First-principles data

We ran GGA-PBE on rhombohedral Ta5CN4 [R-3m] (under 3 GPa) and found that its near-Fermi-level density of states (DOS, window half-width ≈ 0.2 eV) is 0.372 states/eV per atom.

We ran rev-vdW-DF2 on monoclinic ordered W0.5Mo0.5STe [Cm] and found that its atomic volume is 22 Å^3/atom.

We ran GGA-PBEsol on orthorhombic SrGa2Se4 [Cccm] (-1.2% biaxial strain parallel to (010)) and found that its atomic volume is 26 Å^3/atom.

When rhombohedral ordered Ga0.5In0.5N [R3m] is calculated with GGA-PBEsol, the theoretical density is 6.582 g cm⁻³, the average distance from each atom to its closest neighbor is 1.992 angstrom, the a is 3.350 angstrom, the c-axis lattice parameter is 16.55 angstrom and the mean In-site bond distance (CN = 4) is 2.122 angstrom.

When monoclinic Mg3Al2N4 [C2/c] is calculated with GGA-PBE (remark: doubtful), the hole conductivity effective mass (directional harmonic mean) is 0.741 mₑ.

When hexagonal AlBN2 [P-6m2] (under 4 GPa) is calculated with MACE-MPA-0+D3(BJ) (machine-learned potential), the atomic volume is 11 Å^3/atom.

We ran GGA-PBEsol on tetragonal LiNa2SbI6 [P4/m] and found that its enthalpy of formation is -1.0 eV per atom.

When tetragonal ordered Mg0.5Zn0.5O [P-4m2] (-0.5% biaxial strain parallel to (001)) is calculated with DFT-LDA, the atomic volume is 12 Å^3/atom.

When trigonal CdSiCS [P3m1] (uniaxially strained by -1.5% along [0001]) is calculated with PW91, the m_e* is 0.32 mₑ.

We ran GGA-PBEsol on a freestanding sheet of AlNbSe2Te2 and found that its near-Fermi-level density of states (DOS, window half-width ≈ 0.2 eV) is 0.329 states/eV per atom.

When trigonal ordered ZnSe0.5Te0.5 [P3m1] is calculated with GGA-PBE, the calculated minimum direct band gap is 0.443 eV. When ZnSe0.5Te0.5 (alloy, F-43m) is measured, the band gap is 2.3 eV.

We ran GGA-PBE on alpha-TeVO4 (uniaxially strained by +3% along [100]) (remark: doubtful) and found that its m_e* is 2.22 mₑ.

We ran GGA-PBE on rhombohedral GeSi2N4 [R3m] (uniaxially strained by -3% along [0001]) (remark: without LO-TO splitting) and found that its highest-frequency Γ mode without LO–TO splitting is 941 cm-1.

When a freestanding sheet of TiBr3 (biaxially strained in plane by -1.5%) is calculated with GGA-PBEsol, the magnetic moment per atom is 0.2 Bohr magnetons per atom.

We ran MACE-MPA-0 (machine-learned potential) on orthorhombic ordered Sn0.5Ge0.5OS [Cmmm] and found that its bulk elastic modulus is 79 GPa.

We ran GGA-PBEsol on orthorhombic ordered Hf0.25Zr0.75O2 [Pmm2] (uniaxially strained by -0.8% along [010]) and found that its strain energy is 0.579 meV/atom and its stress along the uniaxial loading direction (positive for tension) is -1.949 GPa.

When ScTlS2 [P63/mmc] (-2% biaxial strain in the (10-10) plane) is calculated with r²SCAN, the c-axis lattice parameter is 14.66 angstrom, the theoretical density is 5.759 g cm⁻³, the average distance from each atom to its closest neighbor is 2.719 angstrom, the shortest Tl–neighbor distance in the first coordination shell is 3.136 angstrom, the distance from thallium to the furthest atom in its first coordination sphere is 3.154 angstrom and the lattice strain perpendicular to the (10-10) planes is 1.386 %. Experiment gives unstrained ScTlS2 (P63/mmc) a = 3.761, c = 14.942 Å (powder).

We ran PW91 on hexagonal CdPbPF [P-6m2] (at the lattice parameters of CdHgPF) and found that its calculated band gap E_g is 0.0 eV.

We ran LAK on orthorhombic MnPdCoNi5 [Pmm2] and found that its near-Fermi-level density of states (DOS, window half-width ≈ 0.2 eV) is 0.740 states/eV per atom, its spin polarization P close to the Fermi level is -62.41 % and its maximum local spin moment is 3.576 μB.

We ran GGA-PBEsol on cubic Si8Ge7C [F-43m] (-1% biaxial strain parallel to (001)) and found that its near-Fermi-level density of states (DOS, window half-width ≈ 0.4 eV) is 0.107 states/eV per atom, its strain energy is 1.905 meV/atom and its mean in-plane stress (negative in compression) is -1.539 GPa.

We ran rigid-ion Morse (force field) on orthorhombic ordered Sn0.5Si0.5O2 [Cmmm] (+2% biaxial strain parallel to (001)) and found that its atomic volume is 10 Å^3/atom.

When trigonal ordered In0.5Al0.5N [P3m1] (under 20 GPa) is calculated with GGA-PBEsol, the atomic volume is 12 Å^3/atom.

When Hf2V3Ru [P63/mmc] is calculated with GGA-PBE, the enthalpy of formation is -0.3 eV per atom.

When Mn2ZrTiO6 [R3] is calculated with SevenNet-0 (machine-learned potential), the atomic volume is 12 Å^3/atom.